Computed values

We ran PBEsol on tetragonal ScAlPAs (I4₁md, no. 109) and found that its volume is 18 Å³ per atom.
We ran PET-MAD-S 1.6 (machine-learned potential) on hexagonal AgCuIn (P-6m2, no. 187) (at 9 GPa) and found that its volume is 16 Å³ per atom.
We ran r2SCAN+D3(BJ) on triclinic Al₂Si₄S₁₁ (P-1, no. 2) and found that its formation energy is -0.8 eV per atom.
When monoclinic C₁₄H₈N₂ (P2₁, no. 4) (at 3 GPa) is calculated with TASK (remark: doubtful: this method may have relaxed the cell to another structure than the given one), the electron effective mass is 2.23 electron masses.
We ran r²SCAN on cubic Co₂₁B₆Sn₂ (Fm-3m, no. 225) and found that its lattice constant a is 10.51 Å, its density is 8.801 g/cm³ and its mean distance to the nearest neighbour is 2.122 Å. In experiments on it, a = 10.601 Å (Cr23C6 type (tau)).
We ran PET-OMat-S (machine-learned potential) on tetragonal NbRu₂Al (P4/mmm, no. 123) (P4/mmm order with 67% unlike pairs) and found that its energy relative to the Fm-3m order is 66.48 meV/atom.
When tetragonal Hf₂Mn (I4/mmm, no. 139) is calculated with HSE06, the lowest optical phonon at the zone centre (negative if imaginary) is 98.59 cm⁻¹.
We ran PET-MAD-S 1.6 (machine-learned potential) on orthorhombic indium monoantimonide (InSb) (Pmna, no. 53) (-1.5% uniaxial strain along [001]) and found that its volume is 28 Å³ per atom. As measured, unstrained InSb (F-43m) has a volume of 33.98 Å³/atom (diffraction).
We ran rev-vdW-DF2 on tetragonal Co₄AgTi₅ (P4/mmm, no. 123) and found that its magnetic moment is 0.3 μB per atom.
When tetragonal TiNb₂Mn₃ (P4/mmm, no. 123) (+3.6% uniaxial strain along [001]) is calculated with MS1, the density of states within about 0.2 eV of the Fermi level is 0.514 states/eV per atom and the largest spin moment on one atom is 0.001 μB.
When trigonal NbWMoS₆ (P3m1, no. 156) is calculated with GFN1-xTB (tight binding) (remark: doubtful: it relaxed to a cell whose proportions differ from the given one's by over 8%), the elastic constant C33 is 86.43 GPa, the elastic constant C44 is 8.92 GPa and the Poisson's ratio (Hill average) is 0.290.
When NbMn8Co3 (P3m1) is calculated with SevenNet-0 (machine-learned potential), the shear modulus (Hill average) is 45.71 GPa, the Young's modulus (Hill average) is 124.9 GPa, the elastic constant C11 is 235.4 GPa, the elastic constant C12 is 113.1 GPa, the elastic constant C13 is 109.4 GPa and the elastic constant C33 is 266.8 GPa.